First-principles data

CdSiN2 (I-42d), +2.4% biaxial strain in the (001) plane, other dimensions held | PET-MAD-S 1.6+D3(BJ) (machine-learned potential) (remark: without LO-TO splitting) | top zone-centre optical mode 885 cm-1
cesium tungstate (I-42m) | HSE12 | frequency of the lowest Γ-point optical mode (negative values denote imaginary frequencies) 37.95 cm-1
RhAg4 (I4/m), +2.4% uniaxial strain along [001], other dimensions held | DFT (PBEsol) | frequency of the lowest Γ-point optical mode (negative values denote imaginary frequencies) 108.9 cm-1
α-VIr (Cmmm), -1.5% uniaxial strain along [100], other dimensions held | DFT (PBEsol) | Fermi-surface average of vF 2.821 10⁵ m/s | energy difference ΔE with respect to the unstrained lattice 4.308 meV per atom | uniaxial stress (tension positive) -7.283 GPa
YVS4 (P-1), at 1 GPa | BEEF-vdW | cell volume per atom 25.1 A^3/atom
TaNbC (Fmmm) | hybrid DFT (HSE06) (remark: without LO-TO splitting) | top zone-centre optical mode 512 cm-1
scheelite-type lutetium orthovanadate (I4_1/a), -2.4% biaxial strain in the (110) plane | hybrid DFT (HSE06) | computed E_gap 4.03 eV [lab value: unstrained LuVO4 (I41/amd): band gap 3.79 eV (normal-incidence reflectance maximum)]
BaCu2TiS3Se (P1) | DFT (r2SCAN) | formation energy from the elements -1.29 eV/atom
AuIn3As2Te2 (P-4m2), at 6 GPa | DFT (r2SCAN) | relative volume change -8.702 %
KNa3SiCN4 (Cm) | PET-OMat-S (machine-learned potential) | Voigt–Reuss–Hill shear modulus 13.27 GPa | Young's modulus (Voigt–Reuss–Hill average) 34.96 GPa | highest zone-center phonon frequency of the computed cell 1956 cm-1 | ν (Hill average) 0.317 | longitudinal sound velocity vl (polycrystalline) 4.923 km s⁻¹ | vt (polycrystal) 2.548 km s⁻¹
AsP (P-3m1) | LDA (VWN) | mean density of states in a window of roughly ±0.2 eV centred on EF 0.156 states/eV per atom | Fermi-surface average of vF 5.484 10⁵ m/s
CoAuBi3 (P2_1/m), +1% biaxial strain in the (001) plane | PET-OMat-S (machine-learned potential) | cell volume per atom 25.6 A^3/atom
CsKCdO2 (C2/m) | DFT (PBEsol) | formation energy from the elements -1.12 eV/atom
TiSn2Se6 (R-3) | vdW-DF-cx (remark: doubtful: it includes the strain energy of another functional's geometry) | formation energy from the elements -0.60 eV/atom
ZnReO3 (R-3) | DSH | computed minimum direct band gap 1.205 eV
ScZrRuPt (F-43m) | DFT (r2SCAN) | frequency of the lowest Γ-point optical mode (negative values denote imaginary frequencies) 108.4 cm-1